Simulation summary

r2SCAN+rVV10 gives Sb2AsS2 [#12] a cell volume per atom of 24.5 Å³/atom. When it is measured, the volume is 24.04 Å³/atom (diffraction).

r²SCAN predicts that Mg5Se4S [#166] has a formation energy of -1.50 eV per atom.

r²SCAN gives a (0001)-oriented Fe3Yb2O7 surface [#194] a work function φ of 3.97 eV.

r2SCAN+rVV10 gives a (0001)-oriented 2H-lead diiodide surface an E_vac − E_VBM of 6.56 eV.

r²SCAN predicts that Ga3Co3Ge [#166] has a formation energy of -0.10 eV per atom.

r²SCAN gives Ba2MnO4 [I4/mmm] a theoretical band gap E_g of 0.75 eV.

r2SCAN+rVV10 gives VCuP2S6 [#1] a theoretical density of 3.18 g cm⁻³ and a cohesive energy of 4.00 eV per atom.

r²SCAN predicts that BiNa3O4 [#13] has a cell volume per atom of 12.9 Å³/atom. When it is measured, the volume is 13.08 Å³/atom (diffraction).

r2SCAN+rVV10 gives ScTe2 [#71] a net spin moment of 0.00 μB/atom.

HSE06+D3 predicts that wurtzite ZnTe [P63mc] has a theoretical band gap E_g of 2.46 eV. In the lab, ZnTe (P63mc) shows a band gap of 2.3 eV (nanostructure, micro-photoluminescence of single nanowires at room temperature).

HSE gives SnZn2GeP4 [#82] a theoretical minimum direct band gap of 2.02 eV.

r²SCAN gives BaV3O8 [Cm] a bulk modulus B_0 of 93 GPa.

r²SCAN predicts that Mn6GeSi [#123] has a bulk modulus B_0 of 139 GPa.

r²SCAN predicts that Ir3CaGe2 [#191] has a theoretical density of 12.25 g cm⁻³, a cohesive energy of 5.76 eV per atom and a D(E_F) of 0.404 per eV per atom.

r²SCAN gives the (122) surface of Ni3Rh13 [Amm2] a γ_surf of 2.39 J m-2.

HSE predicts that SnMnAg2S4 [#31] has a theoretical band gap E_g of 1.78 eV. Measurements on SnMnAg2S4 (monoclinic) find a band gap of 2.0 eV.

G0W0 from HSE06 gives MgCl6 [P-1] a minimum direct G0W0 band gap (HSE06 starting point) of 6.16 eV and a minimum direct gap minus fundamental gap (G0W0 on HSE06) of 0.17 eV.

HSE gives potassium wolframate [#12] a theoretical minimum direct band gap of 6.40 eV.

GGA-PBEsol gives a (001)-oriented InRu3V2 surface [#123] a work function φ of 3.92 eV.

r²SCAN predicts that a (121)-oriented In5Ag2Ba surface [#71] has a work function φ of 3.76 eV.

r²SCAN gives rock-salt MnTe [Fm-3m] a cell volume per atom of 24.7 Å³/atom. As measured, it has a volume of 26.73 Å³/atom (diffraction).

r2SCAN+U gives V3MgO7 [#62] a rigidity modulus of 40 GPa and an elastic modulus (E) of 104 GPa.

HSE gives Rb3HTe [#221] a theoretical minimum direct band gap of 3.56 eV.

r²SCAN predicts that Hg3Cs2I8 [#8] has a theoretical density of 4.98 g cm⁻³, an E_compound − E_competing phases of -6 meV/atom and a cohesive energy of 1.81 eV per atom. Experimentally, Hg3Cs2I8 (Cm) has a density of 5.14 g/cm³ (single crystal).